Simulation summary

We ran PET-MAD-S 1.6 (machine-learned potential) on a (010)-oriented surface of monoclinic Ge2Sb2Se5 (space group Cm, no. 8) (t_film = 8.4 Å) and found that its surface energy is 0.24 J/m².
We ran PBE+D3(BJ) on a 2D form of rhombohedral Bi2Se3 (2 layers thick) and found that its theoretical smallest direct gap is 0.525 eV. When Bi2Se3 (tetradymite-type layered, R-3m) is measured, the optical gap is 0.52 eV (few layers, film, 6 layers, optical absorption).
We ran GGA-PBE on a neutral F interstitial in α-BiB3O6 (space group C2) (30-atom cell) and found that its largest shift of a host atom is 0.376 Å.
We ran SCAN on rhombohedral ScAlN2 (space group R-3m, no. 166) and found that its theoretical smallest direct gap is 3.023 eV.
We ran HSE06@PBE on a (100)-oriented surface of orthorhombic Ag2Se (space group Cmcm, no. 63) (t_film = 4.6 Å) and found that its ionization potential is 6.24 eV.
We ran r2SCAN+D3(BJ)-ATM on Ti substituting for V in sulvanite Cu3VS4 (space group P-43m) (1 in 4) and found that its substitution energy is -0.33 eV.
When bcc W is calculated with LDA, the density of states within about 0.4 eV of the Fermi level is 0.487 states/eV per atom.
When orthorhombic Ga2AlB2N5 (space group Imm2, no. 44) is calculated with GGA-PBE, the lattice constant a is 2.912 Å, the lattice constant b is 14.55 Å and the lattice constant c is 4.241 Å.
When cubic RuSi2 (space group Fm-3m, no. 225) is calculated with PET-OMat-S (machine-learned potential), the volume is 15.3 Å³ per atom.
When Hf3N4 (space group I-43d) is calculated with GGA-PBEsol, the shear modulus (Hill average) is 24.52 GPa, the Young's modulus (Hill average) is 69.46 GPa, the elastic constant C11 is 149.6 GPa, the elastic constant C12 is 132.0 GPa, the elastic constant C44 is 47.16 GPa and the Poisson's ratio (Hill average) is 0.416.
We ran HSE on a (100)-oriented surface of alpha-cristobalite SiO2 (t_film = 10.1 Å) and found that its electron affinity is 4.23 eV. Experiment gives SiO2 (amorphous) an electron affinity of 0.9 eV (298 K).
We ran WC on a sheet of alpha-SnO (space group P4/nmm) (1 layer) and found that its ionization potential is 5.37 eV. Experimentally, SnO (P4/nmm) has an ionisation energy of 4.65 eV (film, p-type, measured in air, photoelectron spectroscopy in air).
When a 2D form of 2H-TaS2 (4 layers thick) is calculated with r2SCAN+D3(BJ), the cleavage energy is 0.47 J/m².
We ran GGA-PBE on cubic In3GaN4 (space group P-43m, no. 215) (remark: doubtful) and found that its shear modulus (Hill average) is 57.72 GPa, its Young's modulus (Hill average) is 151.0 GPa, its Poisson's ratio (Hill average) is 0.308, its Vickers hardness (empirical estimate) is 8.716 GPa, its longitudinal speed of sound in a polycrystal is 5.643 km/s and its transverse speed of sound in a polycrystal is 2.971 km/s.
We ran GGA-PBE on the (11-20) surface of ScTlSe2 (space group R-3m) (3.9 Å film) and found that its theoretical band gap is 2.06 eV.
When the point defect Te_Mo (q = 0) (next to 6 Se) in hexagonal MoSeTe (space group P-6m2, no. 187) (relative to the pure elements, supercell of 24 atoms) is calculated with r2SCAN+rVV10 (remark: doubtful: it includes the strain energy of another functional's geometry), the formation energy is 4.81 eV.